Task: estimate the r2SCAN+rVV10 result for anatase TiO2 ((101) film at -2% biaxial strain, space group C2/m, the ideal anatase cell's axes) (remark: not checked against measurements).
Answer: unit-cell dimension a 3.818 Å, lattice parameter b 3.699 Å, cell parameter along the c axis 9.436 Å, formula-unit volume 33.30 Å³ and maximum absolute deviation of the lattice angles α, β, γ from 90° 2.2 degrees

Q: What does DFT (LDA) give for rutile TiO2 with 2 Sc for Ti and 1 Mo for Ti in 8 formula units (lowest arrangement found, stress-free, space group Imm2, the ideal rutile cell's axes a ≤ b) (remark: not checked against measurements)?
A: The unit-cell dimension a is 4.625 Å, the lattice parameter b is 4.625 Å, the cell parameter along the c axis is 3.000 Å, the formula-unit volume is 32.07 Å³ and the maximum absolute deviation of the lattice angles α, β, γ from 90° is 2.2 degrees.

Q: What does DFT-r2SCAN give for polar orthorhombic Hf<sub>0.5</sub>Zr<sub>0.5</sub>O<sub>2</sub> (Pca2₁) with N on 3.12% of anion sites, charge-compensated by vacancies on 1.56% of O sites (0 GPa, Hf<sub>16</sub>Zr<sub>16</sub>O<sub>61</sub>N<sub>2</sub> quasirandom supercell, single configuration) (remark: not checked against measurements)?
A: The a-axis length is 5.262 Å, the lattice constant b is 5.053 Å and the unit-cell edge c is 5.096 Å.

Task: estimate the DFT (LDA) result for a rutile-type TiO<sub>2</sub>–ZrO<sub>2</sub> superlattice with (001) interfaces (3 cation layers alternating with 3, unstressed Amm2 phase, parent rutile axes with a ≤ b) (remark: not checked against measurements).
Answer: unit-cell dimension a 4.689 Å, lattice parameter b 4.689 Å, cell parameter along the c axis 3.080 Å, formula-unit volume 33.86 Å³ and maximum absolute deviation of the lattice angles α, β, γ from 90° 0.5 degrees

Q: What does DFT-PBEsol give for polar orthorhombic (Pca21) Hf0.5Zr0.5O2 with Ti on 6.25% of the cation sites ((001) film at 0% biaxial strain, one quasi-random Hf15Zr15Ti2O64 cell) (remark: not checked against measurements)?
A: The a-axis length is 5.234 Å, the lattice constant b is 5.014 Å and the unit-cell edge c is 5.042 Å.

Task: estimate the DFT-PBEsol result for layered hexagonal (held flat) AlN with B on 8.33% of the cation sites (clamped to the wurtzite phase's (0001) plane at -3% biaxial strain, one quasi-random Al44B4N48 cell) (remark: not checked against measurements).
Answer: a-axis length 2.977 Å and unit-cell edge c 4.953 Å

Task: estimate the r2SCAN+rVV10 result for a rutile-type TiO<sub>2</sub>–GeO<sub>2</sub> superlattice with (100) interfaces (layer thicknesses of 3 and 3 cation planes, stress-free P2/m structure, axes labeled as in ideal rutile) (remark: not checked against measurements).
Answer: unit-cell dimension a 4.510 Å, lattice parameter b 4.487 Å, cell parameter along the c axis 2.909 Å, formula-unit volume 29.44 Å³ and maximum absolute deviation of the lattice angles α, β, γ from 90° 0.1 degrees

Task: estimate the DFT-r2SCAN result for intermetallic Li<sub>3</sub>Tl [Fm-3m].
Answer: unit cell dimension a 6.643 Å
In experiments on it, a = 6.671 Å (diffraction).

Task: estimate the DFT (LDA) result for anatase TiO2 with 4 Hf for Ti in 8 formula units (one quasi-random cell, stress-free, space group P21, the ideal anatase cell's axes a ≤ b) (remark: not checked against measurements).
Answer: unit-cell dimension a 3.848 Å, lattice parameter b 3.848 Å, cell parameter along the c axis 10.009 Å, formula-unit volume 37.05 Å³ and maximum absolute deviation of the lattice angles α, β, γ from 90° 0.2 degrees

Q: What does DFT-r2SCAN give for La- and F-doped o-ZrO<sub>2</sub> (Pca2₁), La on 6.25% of cation sites and F on 3.12% of anion sites (0 GPa, Zr<sub>30</sub>La<sub>2</sub>O<sub>62</sub>F<sub>2</sub> quasirandom supercell, single configuration) (remark: not checked against measurements)?
A: The a-axis length is 5.326 Å, the lattice constant b is 5.115 Å and the unit-cell edge c is 5.145 Å.

Q: What does r2SCAN+rVV10 give for layered hexagonal (held flat) AlN with B on 16.7% of the cation sites (clamped to the wurtzite phase's (0001) plane at -2% biaxial strain, one quasi-random Al40B8N48 cell) (remark: not checked against measurements)?
A: The a-axis length is 2.958 Å and the unit-cell edge c is 5.085 Å.

Q: What does r2SCAN+rVV10 give for the (10-10)-plane 180° domain wall of wz-Al<sub>0.667</sub>Mg<sub>0.167</sub>Hf<sub>0.167</sub>N (zigzag-type IDB*, one random solid-solution snapshot, N = 216 sites)?
A: The a (single domain) is 3.244 Å and the c<sub>single</sub>-domain is 4.996 Å.

Task: estimate the DFT (LDA) result for wurtzite AlN alloyed with Ca and V at 8.33% and 4.17% of the cation sites, respectively (0 GPa, Al<sub>42</sub>Ca<sub>4</sub>V<sub>2</sub>N<sub>48</sub> quasirandom supercell, single configuration) (remark: not checked against measurements).
Answer: a-axis length 3.148 Å and unit-cell edge c 4.982 Å

Task: estimate the DFT-r2SCAN result for wurtzite-type AlN with boron substituted on 8.33% of the cation sites (0 GPa, Al<sub>44</sub>B<sub>4</sub>N<sub>48</sub> quasirandom supercell, single configuration) (remark: not checked against measurements).
Answer: a-axis length 3.065 Å and unit-cell edge c 4.913 Å

Task: estimate the DFT-r2SCAN result for wurtzite-type Al<sub>0.67</sub>Sc<sub>0.33</sub>N with gadolinium substituted on 2.08% of the cation sites (0 GPa, Al<sub>31</sub>Sc<sub>16</sub>GdN<sub>48</sub> quasirandom supercell, single configuration) (remark: not checked against measurements).
Answer: a-axis length 3.280 Å and unit-cell edge c 5.024 Å

Task: estimate the DFT-PBEsol result for Sc-substituted polar orthorhombic Hf<sub>0.5</sub>Zr<sub>0.5</sub>O<sub>2</sub> with Sc on 12.5% of cation sites and 3.12% of the O sites vacant to compensate it ((111) film, +2% biaxial strain, one Hf<sub>14</sub>Zr<sub>14</sub>Sc<sub>4</sub>O<sub>62</sub> SQS) (remark: not checked against measurements; the polar phase is strongly distorted).
Answer: a-axis length 5.246 Å, lattice constant b 5.079 Å and unit-cell edge c 5.106 Å

Task: estimate the DFT-PBEsol result for AlN in the flat-layer P6_3/mmc-type hexagonal structure (planarity imposed), 16.7% of cation sites occupied by Er (0 GPa, Al<sub>40</sub>Er<sub>8</sub>N<sub>48</sub> quasirandom supercell, single configuration) (remark: not checked against measurements).
Answer: a-axis length 3.403 Å and unit-cell edge c 4.346 Å

Q: What does DFT (LDA) give for nonpolar layered hexagonal GaN with its layers kept flat and 33.3% of its cation sites taken by Sc in unbroken chains along c (relaxed lattice, Ga<sub>32</sub>Sc<sub>16</sub>N<sub>48</sub> simulation cell)?
A: The a-axis length is 3.424 Å and the unit-cell edge c is 4.488 Å.

Q: What does DFT-r2SCAN give for the lanthanum ruthenium silicide LaRu<sub>2</sub>Si<sub>2</sub> [I4/mmm]?
A: The unit cell dimension a is 4.229 Å and the unit-cell edge length c is 10.000 Å.
When it is measured, a = 4.22, c = 9.951 Å (diffraction).

Task: estimate the DFT-r2SCAN result for wurtzite-type Ga<sub>0.75</sub>Sc<sub>0.25</sub>N with yttrium substituted on 8.33% of the cation sites (0 GPa, Ga<sub>32</sub>Sc<sub>12</sub>Y<sub>4</sub>N<sub>48</sub> quasirandom supercell, single configuration) (remark: not checked against measurements).
Answer: a-axis length 3.333 Å and unit-cell edge c 5.218 Å

Q: What does DFT-r2SCAN give for rock salt GaN with Sc on 20.8% of the cation sites (stress-free, one quasi-random Ga38Sc10N48 cell)?
A: The a-axis length is 4.285 Å.

Task: estimate the DFT-PBEsol result for wurtzite-type GaN with boron substituted on 4.17% of the cation sites ((0001) film, +2% biaxial strain, one Ga<sub>46</sub>B<sub>2</sub>N<sub>48</sub> SQS) (remark: not checked against measurements).
Answer: a-axis length 3.219 Å and unit-cell edge c 5.095 Å

Task: estimate the DFT-PBEsol result for L12 InMg<sub>3</sub>.
Answer: unit cell dimension a 4.453 Å

Q: What does DFT-PBEsol give for perovskite SrTiO3 with 2 interstitial H and 1 Sr vacancy in 4 formula units (lowest arrangement found, stress-free, space group Cm, pseudocubic axes a ≤ b ≤ c) (remark: not checked against measurements)?
A: The unit-cell dimension a is 3.870 Å, the lattice parameter b is 3.872 Å, the cell parameter along the c axis is 3.948 Å, the formula-unit volume is 59.16 Å³, the average cation–anion–cation bond angle between linked octahedra is 161.6 degrees and the maximum absolute deviation of the lattice angles α, β, γ from 90° is 0.1 degrees.